Cs2RbKCd4Sb4 in C2/m, under an applied pressure of 4 GPa by r2SCAN -> volume 33.0 Å³ per atom
calcium metavanadate (CaV2O6) in C2/m, -1.2% isotropic strain within the (001) plane by r2SCAN -> volume 14.0 Å³ per atom
CsGeO6Br in P312 by r2SCAN (remark: doubtful: two programs disagree under PBEsol) -> volume 15.8 Å³ per atom
FeTi2Si2 in P4/mbm, +0.5% isotropic strain within the (100) plane by r2SCAN (remark: doubtful) -> volume 14.1 Å³ per atom
Cs2SnGeI6 in R3m by PET-MAD-S 1.6 (machine-learned potential) -> volume 46.0 Å³ per atom
Y4PtGa3 in Imm2, at 1.5 GPa by PET-MAD-S 1.6 (machine-learned potential) -> volume 23.0 Å³ per atom
Ce2N2Cl5 in Cmmm, under an applied pressure of 3 GPa by optB88-vdW (remark: doubtful: the run may have ended in a false, metastable or unconverged electronic or spin state) -> volume 25.0 Å³ per atom
magnesium titanium trioxide (MgTiO3) in R32, R32-type order, 75% pairs of dissimilar atoms by HSE06 -> volume 10.1 Å³ per atom [experimental value: MgTiO3 (R-3): volume = 10.25 Å³/atom (diffraction)]